1. strontium iron lead sulfide (SrFePb2S6) (space group I-42m, No. 121): SevenNet-l3i5 (machine-learned potential) heat of formation -0.23 eV/atom
2. ordered Ge0.5Si0.5C (space group P3m1, No. 156), P3m1 order with 38% unlike pairs: AM05 (remark: doubtful: it includes the strain energy of another functional's geometry) E_rel (reference: P3m1 ordering, 25% unlike pairs) -3.451 meV per atom
3. lanthanum cobalt arsenide (LaCo2As2) (space group I4/mmm, No. 139): GGA-PBE net magnetic moment μ 0.33 Bohr magnetons per atom; vs experiment: net moment = 0.176 μB/atom (with 1.98 Co atoms per formula unit, at 10 K, from the magnetisation in a field, on a polycrystal)
4. cobalt platinum nickel germanide (CoPt2NiGe4) (space group Pm, No. 6): WC density of states within about 0.2 eV of the Fermi energy 0.386 states/eV per atom
5. ordered PdNiSi0.5Ge1.5 (space group Pm, No. 6): MACE-MPA-0 (machine-learned potential) (remark: without LO-TO splitting) highest phonon wavenumber at q = 0 (without LO–TO splitting) 338 cm^-1
6. TaSiCSn (space group P3m1, No. 156): rev-vdW-DF2 heat of formation 0.56 eV/atom
7. SiGe3O8 (space group Immm): GGA-PBEsol frequency of the lowest Γ-point optical mode (negative values denote imaginary frequencies) 167.3 cm^-1, average electronic part of the relative permittivity 4.120, directionally averaged long-wavelength refractive index 2.030
8. Sb2S2Te (space group I4/mmm, No. 139), at 3 GPa: r2SCAN meta-GGA relative volume variation -5.139 %
9. Ag5CuSn2 intermetallic (space group Pmm2, No. 25), -1.5% biaxial strain in the (001) plane: GGA-PBEsol longest Ag–neighbour distance in the first coordination sphere 3.060 Å, ε⊥ (normal to the (001) plane) 2.149 %
10. Fe3Sn (space group Pm-3m): PW91 frequency of the lowest Γ-point optical mode (negative values denote imaginary frequencies) 117.8 cm^-1
11. ordered Sb2Se0.5Te2.5 (space group Cm, No. 8), at 3 GPa: r2SCAN+D3(BJ) longest Sb–neighbour distance in the first coordination sphere 3.216 Å, relative volume variation -9.927 %
12. lanthanum cobalt oxide (LaCoO3) (space group Imma, No. 74): GGA-PBEsol density of states within about 0.2 eV of the Fermi energy 0.739 states/eV per atom, spin polarization ratio near the Fermi energy -67.90 %, largest single-site spin moment (m_max) 1.111 μ_B
13. cesium nickel gold germanide (Cs4NiAu6Ge2) (space group R-3m, No. 166): GGA-PBE volume 28.9 Å³/atom
14. YHfC4 (space group Pmmm), +1% biaxial strain in the (001) plane: r2SCAN meta-GGA calculated band gap 0.00 eV
15. calcium chromium titanium oxide (CaCr3Ti4O12) (space group Im-3, No. 204): PBE+U largest single-site spin moment (m_max) 3.730 μ_B
16. hafnium titanium niobium nitride (Hf2Ti2NbN5) (space group Cm, No. 8): GGA-PBE calculated band gap 0.00 eV
17. cadmium aluminum tin oxide (CdAl2SnO6) (space group P-3m1, No. 164), +1.5% biaxial strain in the (0001) plane, other dimensions held: revTPSS calculated band gap 0.00 eV
18. ordered W0.75Mo0.25SSe (space group P-6m2, No. 187): PBE+D3(BJ) volume 18.6 Å³/atom
19. HgCd2SeTe2 (space group I-4m2, No. 119): PET-OMAD-S (machine-learned potential) G_Hill 12.36 GPa, Young's modulus (Voigt–Reuss–Hill average) 33.87 GPa, elastic tensor component C11 65.11 GPa, elastic tensor component C12 26.86 GPa, elastic tensor component C13 38.77 GPa, elastic tensor component C33 50.70 GPa
20. B6O (space group R-3m, No. 166), -4.5% uniaxial strain along [0001]: r2SCAN meta-GGA calculated band gap 2.18 eV
21. zirconium platinum nickel germanide (ZrPt2NiGe4) (space group Pm, No. 6), +2% uniaxial strain along [010]: PET-OMat-S (machine-learned potential) volume 17.1 Å³/atom
22. ordered In0.5Ga0.5P (space group P3m1, No. 156): GW (G0W0 from PBE) calculated smallest direct gap 1.393 eV; vs experiment: In0.5Ga0.5P (alloy, F-43m): band gap = 1.9 eV (298 K, direct, random alloy (disordered Ga/In))
23. NaLi2CuTiSe4 (space group P-42m, No. 111): GGA-PBE lattice parameter along the a axis 6.294 Å, unit cell dimension c 5.745 Å, mass density 3.387 g cm⁻³, average nearest-neighbor distance ⟨dNN⟩ 2.514 Å
24. MoSeTe (space group R3m, No. 160), +6.75% shear strain between [1-100] and [11-20]: vdW-DF2 calculated smallest direct gap 0.934 eV